Simulation summary

Task: estimate the r2SCAN+D3(BJ) result for Hf2SnSSe5 in P3m1 (+2% biaxial strain in the (0001) plane).
Answer: calculated smallest direct gap 1.461 eV

Q: What does SCAN give for NbTa₃O₁₀ in P1, no. 1 (under uniaxial strain of +3% in the [100] direction, other dimensions fixed)?
A: The calculated smallest direct gap is 3.395 eV.

Q: What does HSE06+D3 give for SnGe₂SSe₅ in Cm, no. 8?
A: The calculated smallest direct gap is 1.376 eV.

When ZrBaN2 (P4/nmm) is measured, the smallest direct gap is 1.99 eV (298 K, diffuse reflectance).
Q: What does r2SCANh give for ZrBaN₂ in I-42d, no. 122?
A: The calculated smallest direct gap is 3.273 eV.

When unstrained ScVO4 (I41/amd) is measured, the optical gap is 3.49 eV (77 K, lowest band of the luminescence excitation spectrum).
Q: What does HSE06 give for zircon-type ScVO4 in I41/amd (+3% biaxial strain in the (110) plane)?
A: The calculated smallest direct gap is 4.110 eV, the energy relative to the unstrained cell is 13.95 meV/atom and the mean in-plane stress, positive in tension is 6.286 GPa.

Q: What does AM05 give for Zn₂KI₅ in C2, no. 5?
A: The calculated smallest direct gap is 3.027 eV.

Q: What does HSE06@PBE give for CdLuCsS₃ in Cmcm, no. 63?
A: The calculated smallest direct gap is 3.694 eV.

Task: estimate the HSE06 result for Zn₅Hg₂S₄Se₃ in R3m, no. 160.
Answer: calculated smallest direct gap 0.863 eV

Task: estimate the sX-LDA result for FeO₄ in I-42m, no. 121 (with the lattice vectors of RuO₄).
Answer: calculated smallest direct gap 1.817 eV

Task: estimate the HSE06 result for Ca₃AsBrCl₂ in P4/mmm, no. 123.
Answer: calculated smallest direct gap 2.642 eV, shear modulus (Hill average) 26.00 GPa, Young's modulus (Hill average) 63.69 GPa, elastic constant C11 87.06 GPa, elastic constant C12 12.21 GPa and elastic constant C13 13.85 GPa

Task: estimate the QSGW result for SnSiO₄ in Cmmm, no. 65.
Answer: calculated smallest direct gap 5.848 eV

Task: estimate the AM05 result for NiZnC4N4 in P42/mcm (at 3 GPa).
Answer: calculated smallest direct gap 3.078 eV

Q: What does M11-L give for CuAlOSe in P4/nmm (at 0.5 GPa)?
A: The calculated smallest direct gap is 0.807 eV.

Experimentally, ZnGeN2 (Pna21) has a band gap of 3.2 eV.
Q: What does HSE06 give for ZnGeN₂ in R3m, no. 160?
A: The calculated smallest direct gap is 0.512 eV.

Task: estimate the HSE06 result for Ga₇P₄As₃ in R3m, no. 160.
Answer: calculated smallest direct gap 1.839 eV

Task: estimate the GW (G₀W₀@r2SCAN) result for Hg₃MgS₄ in R3m, no. 160 (+2.4% isotropic strain within the (0001) plane).
Answer: calculated smallest direct gap 0.665 eV